Within r2SCAN+U, YMnFeO5 (No. 55) is found to have a shear modulus of 87 GPa and a Young's modulus of 226 GPa.
ZrTa3N6 (No. 11) was studied in r²SCAN, where its shear modulus equals 151 GPa and its Young's modulus equals 386 GPa.
Li2Ca2Ta3O10 (No. 139) was studied in r²SCAN, where its shear modulus equals 75 GPa and its Young's modulus equals 190 GPa.
Within r²SCAN, Nb6Co16Ge7 (No. 225) is found to have a shear modulus of 111 GPa and a Young's modulus of 283 GPa.
BiSbO5 (No. 19) was studied in r²SCAN, where its shear modulus equals 28 GPa and its Young's modulus equals 75 GPa.
Within r²SCAN, ordered BeSn0.5Ge0.5Sb2 (No. 82) is found to have a shear modulus of 37 GPa and a Young's modulus of 91 GPa.
η-Nb3Fe3N (Fd-3m) was studied in r²SCAN, where its shear modulus equals 117 GPa and its Young's modulus equals 297 GPa.
Within r²SCAN, BiCuPdS3 (No. 19) is found to have a shear modulus of 23 GPa and a Young's modulus of 61 GPa.
CaSnGeO5 (No. 2) was studied in r²SCAN, where its shear modulus equals 57 GPa and its Young's modulus equals 146 GPa.
B2 iron rhodium (No. 221) was studied in r²SCAN, where its shear modulus equals 87 GPa and its Young's modulus equals 229 GPa. Experiment gives it a Young's modulus of 170 GPa (measured Young's modulus).
Within r²SCAN, VMoB2 (Amm2) is found to have a shear modulus of 225 GPa and a Young's modulus of 542 GPa.
Within r²SCAN, Zr2GaC MAX phase is found to have a shear modulus of 95 GPa and a Young's modulus of 231 GPa.
Within r²SCAN, ordered InSb0.5P0.5 (No. 122) is found to have a shear modulus of 28 GPa and a Young's modulus of 71 GPa.
Rb2CeO3 (No. 12) was studied in r²SCAN, where its shear modulus equals 28 GPa and its Young's modulus equals 74 GPa.
Within r²SCAN, Fe6Ga2B (No. 189) is found to have a shear modulus of 79 GPa and a Young's modulus of 204 GPa.
ScZr3O (Pm-3m) was studied in r²SCAN, where its shear modulus equals 63 GPa and its Young's modulus equals 160 GPa.
alpha-MoSi2 (I4/mmm) was studied in r²SCAN, where its shear modulus equals 196 GPa and its Young's modulus equals 454 GPa. When it is measured, the shear modulus is 166.5 GPa (tetragonal, about 96% dense, 6.041 g/cc) and the Young's modulus is 420 GPa.
DyMgAl (P-62m) was studied in r²SCAN, where its shear modulus equals 48 GPa and its Young's modulus equals 115 GPa.
Within r2SCAN+rVV10, ordered Ga0.25Al0.75P (No. 215) is found to have a shear modulus of 52 GPa and a Young's modulus of 132 GPa.
Within r²SCAN, Hf4NiBi2 (No. 140) is found to have a shear modulus of 45 GPa and a Young's modulus of 115 GPa.
Within r²SCAN, ZrTa2C3 (Immm) is found to have a shear modulus of 215 GPa and a Young's modulus of 522 GPa.
Zr2Mo2C3 (No. 12) was studied in r²SCAN, where its shear modulus equals 116 GPa and its Young's modulus equals 295 GPa.
Mg3Al2Se6 (R-3m) was studied in r2SCAN+rVV10, where its shear modulus equals 25 GPa and its Young's modulus equals 62 GPa.
Within r2SCAN+rVV10, TlPb2Se3 (No. 164) is found to have a shear modulus of 16 GPa and a Young's modulus of 43 GPa.